Computed values

Task: estimate the PBEsol result for intermetallic TiNi₃Au₂ (Cmmm, No. 65) (remark: without LO-TO splitting).
Answer: highest-frequency Γ mode without LO–TO splitting 271 1/cm

Task: estimate the MACE-MPA-0+D3(BJ) (machine-learned potential) result for wurtz-stannite Ag₂HgGeS₄ (remark: without LO-TO splitting).
Answer: highest-frequency Γ mode without LO–TO splitting 360 1/cm

Q: What does CHGNet 0.3.0+D3(BJ) (machine-learned potential) give for C6H16ClN (P31c) (at 1 GPa) (remark: without LO-TO splitting)?
A: The highest-frequency Γ mode without LO–TO splitting is 2994 1/cm.

Q: What does PBEsol give for wurtzite InP (remark: without LO-TO splitting)?
A: The highest-frequency Γ mode without LO–TO splitting is 326 1/cm.
In experiments on InP (F-43m), the highest zone-centre phonon is 304 cm⁻¹ (at room temperature, by Raman scattering, on a single crystal).

Task: estimate the PET-MAD-S 1.6 (machine-learned potential) result for intermetallic Ta₆HfRu (I4/mmm, No. 139) (remark: without LO-TO splitting).
Answer: highest-frequency Γ mode without LO–TO splitting 173 1/cm

Q: What does r2SCAN give for intermetallic Fe₃GaZn₂ (P4/mmm, No. 123) (remark: without LO-TO splitting)?
A: The highest-frequency Γ mode without LO–TO splitting is 244 1/cm.

Q: What does MACE-MPA-0 (machine-learned potential) give for NdYIn2Al4 (P4/mmm) (remark: without LO-TO splitting)?
A: The highest-frequency Γ mode without LO–TO splitting is 232 1/cm.

Task: estimate the N12 result for intermetallic KAl₆ (Pm-3m, No. 221) (remark: without LO-TO splitting).
Answer: highest-frequency Γ mode without LO–TO splitting 528 1/cm

Q: What does PBEsol give for potassium indium fluoride (K₃InF₆) (I4/m, No. 87) (remark: without LO-TO splitting)?
A: The highest-frequency Γ mode without LO–TO splitting is 488 1/cm.

Task: estimate the PET-OMat-S (machine-learned potential) result for intermetallic Cr₂Pt₃Cu (P4/mmm, No. 123) (remark: without LO-TO splitting).
Answer: highest-frequency Γ mode without LO–TO splitting 275 1/cm

Task: estimate the SevenNet-0+D3(BJ) (machine-learned potential) result for MgHg2Pb2Te5 (Imm2) (remark: without LO-TO splitting).
Answer: highest-frequency Γ mode without LO–TO splitting 242 1/cm

Task: estimate the SevenNet-0 (machine-learned potential) result for YLu2TaO7 (Cmcm) (remark: without LO-TO splitting).
Answer: highest-frequency Γ mode without LO–TO splitting 836 1/cm

Q: What does PBEsol give for SrHfP₂O₈ (P-3, No. 147) (remark: without LO-TO splitting)?
A: The highest-frequency Γ mode without LO–TO splitting is 1181 1/cm.

Task: estimate the MACE-MPA-0 (machine-learned potential) result for PtNi₃Ge₂Si₂ (Pm, No. 6) (remark: without LO-TO splitting).
Answer: highest-frequency Γ mode without LO–TO splitting 365 1/cm

Task: estimate the PBEsol result for cobalt aluminum silicide (Co₆Al₅Si) (Cmmm, No. 65) (remark: without LO-TO splitting).
Answer: highest-frequency Γ mode without LO–TO splitting 402 1/cm

Task: estimate the PBEsol result for Ga₃NAs₂ (I-4m2, No. 119) (remark: without LO-TO splitting).
Answer: highest-frequency Γ mode without LO–TO splitting 435 1/cm